With DFT (PBEsol), we obtain for PtPdNi2Si4 (Pm) a mean atomic volume of 13 A^3/atom. In the lab, TiNiSi (Pnma) shows a volume of 13.19 Å³/atom (diffraction). With revPBE, we obtain for TiNiSi (F-43m) a mean atomic volume of 15 A^3/atom. Calculations on TiWSe5 (Pmn2_1) (under an applied pressure of 2.5 GPa) with PET-OMat-S (machine-learned potential) yield a mean atomic volume of 29 A^3/atom. Calculations on α-MgPd3 with SevenNet-l3i5 (machine-learned potential) yield a mean atomic volume of 16 A^3/atom.